Computed values

A (01-12) slab of Al1 Ga2 Ni3 (P-3m1) was studied in RPBE (remark: on (01−12), next to Ni), where its barrier to splitting gaseous H2 in RPBE equals 0.52 eV, its transition-state energy for splitting H2 in RPBE equals 0.52 eV and its energy of H2's fragments side by side in RPBE equals -0.06 eV. Cu1 Mn3 Pb1 Pd5 (C2/m) was studied in r²SCAN, where its net magnetic moment equals 0.00 μB/atom. Within r²SCAN, Sc3As2 (Pnma) is found to have a formation energy of -1.32 eV/atom. Within r²SCAN, CsTi24Ta6Ga9C18O6 (P-62m) is found to have a formation energy of -1.17 eV/atom. Within r²SCAN, defect chalcopyrite MnGa2S4 is found to have a volume of 21.9 Å³/atom. As measured, MnGa2S4 (C2/c) has a volume of 20.77 Å³/atom (diffraction). LiBTeO5 (Cc) was studied in DD-RSH-CAM with spin-orbit coupling, where its calculated band gap equals 6.14 eV. Within r2SCAN+U, MgMn3Mo4O16 (P2) is found to have a bulk modulus of 133 GPa. Within r2SCAN+rVV10, ilmenite-type ZnGeO3 (R-3) is found to have a volume of 9.8 Å³/atom. Within PBEsol, F7 Tl1 Zr1 (P21/c) is found to have a formation energy of -2.85 eV/atom. Within r²SCAN, Ca1 Ga2 Rh2 (I4/mmm) is found to have a density of 7.06 g/cm³, an energy above competing phases of -28 meV/atom, a cohesive energy of 4.51 eV/atom and a states at Fermi level of 0.25 per eV per atom. La2BC (C2/m) was studied in r²SCAN, where its formation energy equals -0.40 eV/atom. Within r²SCAN, ZnNi4O6 (Cmcm) is found to have a net magnetic moment of 0.00 μB/atom. BP (P63mc) was studied in the study of doping limits (r2SCAN+rVV10, against HSE06's band edges), where its n-type doping limit below the conduction-band bottom equals -0.65 eV and its p-type doping limit above the valence-band top equals -1.02 eV. Within r²SCAN, a (100) slab of Hf1 N4 Sc5 (C2/m) is found to have a work function of 2.59 eV. Ba1 Co3 N2 (P-3m1) was studied in r²SCAN, where its volume equals 17.8 Å³/atom. Ba3 Hf1 S3 Se4 Sn1 (P63) was studied in r2SCAN+rVV10, where its net magnetic moment equals 0.00 μB/atom.